Simulation summary

According to r²SCAN, SiO2 in I41/amd (remark: doubtful: it includes the strain energy of another functional's geometry) has an energy relative to the P6222 phase of 200.1 meV atom⁻¹.
At the r²SCAN level, greenockite (CdS) shows a bulk modulus B0 of 61 GPa. When it is measured, the bulk modulus is 60.7 GPa.
At the r²SCAN level, C7 Ge1 in P4̄3m (-1% biaxial strain in the (001) plane) shows a computed band gap Eg of 2.50 eV.
According to GGA-PBEsol, zinc blende AlSb (+0.8% biaxial strain in the (001) plane) has a computed direct band gap of 1.342 eV. Experiment gives unstrained AlSb (zincblende, F-43m) a smallest direct gap of 2.3 eV (295 K, critical point E0, electroreflectance).